Computed values

| crystal | space group | system | method | remark | result | lab value |
|---|---|---|---|---|---|---|
| ordered Na0.5K0.5Ta0.5Nb0.5O3 | No. 146 | - | optB86b-vdW | doubtful: it includes the strain energy of another functional's geometry | energy of formation -2.79 eV per atom | - |
| LiCl | P63mc | - | DFT-PBE | - | computed smallest direct gap 5.927 eV | LiCl (rock-salt, Fm-3m): band gap 9.5 eV (approximate) |
| ordered MnSe0.5Te0.5 | No. 115 | on the lattice of Zn2SeTe | DFT-PBE | doubtful | density of states within about 0.2 eV of the Fermi level 0.500 states/eV per atom | - |
| Ni4GeSi3 | P21 | - | MACE-MPA-0 (machine-learned potential) | - | bulk modulus 157 GPa | - |
| CuInTe2 | I-42d | - | PET-OMAD-S (machine-learned potential) | - | volume 29.7 Å³ per atom | volume 29.33 Å³/atom (diffraction) |
| ScGaAl2O6 | No. 164 | - | MACE-MPA-0 (machine-learned potential) | - | energy of formation -2.97 eV per atom | - |
| B6N5Sb | R32 | - | DFT (LDA) | doubtful: it includes the strain energy of another functional's geometry | energy of formation -0.69 eV per atom | - |
| TiSi2 | Fm-3m | - | DFT-r2SCAN | doubtful | net moment 0.27 μB per atom | - |
| WSeTe | - | 2D form, -2.4% biaxial strain in its plane | DFT-PBE | - | ionization potential 4.67 eV | - |
| CoCl2 | - | 2D form, +1.5% uniaxial strain along a shortest lattice vector | DFT-r2SCAN | - | ionization potential 6.97 eV | - |
| InGaO3 | No. 161 | +3% biaxial strain in the (0001) plane, other dimensions held | AM05 | - | mean electron mass 0.13 electron masses | - |
| ordered Cs0.5Rb0.5I4 | No. 7 | - | PET-MAD-S 1.6 (machine-learned potential) | - | bulk modulus 7 GPa | - |
| MgZn5O6 | No. 156 | -0.8% biaxial strain in the (10-10) plane | DFT-PBE | - | lattice constant c 15.70 Å; density 5.042 g/cm³; mean distance to the nearest neighbour 1.995 Å; shortest distance from Mg to its first shell of neighbours 1.980 Å; longest distance from Mg to its first shell of neighbours 1.992 Å; strain normal to the (10-10) plane 0.841 % | - |
| BaBiO2Br | I4mm | - | DFT-HSE06 | - | computed smallest direct gap 3.523 eV | - |
| FeLa2BiO6 | No. 148 | - | DFT-PBEsol | - | largest spin moment on one atom 3.749 μB | - |
| AlWCo6 | No. 187 | - | PET-OMat-S (machine-learned potential) | - | bulk modulus 193 GPa | - |
| La2FeCoSi2 | No. 115 | -0.5% biaxial strain in the (100) plane | DFT-PBE | - | density of states within about 0.2 eV of the Fermi level 0.520 states/eV per atom | - |
| MgCoGeO4 | No. 74 | +0.5% biaxial strain in the (010) plane | DFT-PBEsol | - | longest distance from O to its first shell of neighbours 2.090 Å; strain normal to the (010) plane -0.447 % | - |
| PtMoS4 | No. 74 | - | PET-MAD-S 1.6 (machine-learned potential) | - | volume 19.5 Å³ per atom | - |
| ordered W0.75Mo0.25O3 | No. 107 | - | DFT-r2SCAN | - | volume 14.0 Å³ per atom | - |
| ZrTe2 | - | 2D form | DFT-r2SCAN | - | density of states within about 0.2 eV of the Fermi level 0.164 states/eV per atom | - |
| AgBSi | No. 194 | at 5 GPa | DFT-PBEsol | - | change in volume -4.042 % | - |
| Hf3ZrN4 | C2/c | - | DFT (LDA) | doubtful: it includes the strain energy of another functional's geometry | energy relative to the C2/m order with 42% unlike pairs -0.159 meV/atom | - |
| Ga2O3 | No. 148 | on the lattice of Al2O3 | DFT-PBEsol | - | computed band gap 3.88 eV | unstrained Ga2O3 (beta, monoclinic, C2/m): band gap 4.85 eV |